Simulation summary

[HSE06 hybrid DFT] AuSbS2 [P-1, triclinic], neutral point defect V_S (3-fold site), 32-atom cell: calculated largest spacing between adjacent energy levels near the Fermi level = 1.362 eV, calculated gap between the highest occupied and lowest unoccupied levels = 1.362 eV
[HSE06 hybrid DFT] zircon ScVO4: calculated largest spacing between adjacent energy levels near the Fermi level = 4.168 eV, calculated gap between the highest occupied and lowest unoccupied levels = 4.168 eV [measured: optical gap = 3.49 eV (77 K, lowest band of the luminescence excitation spectrum)]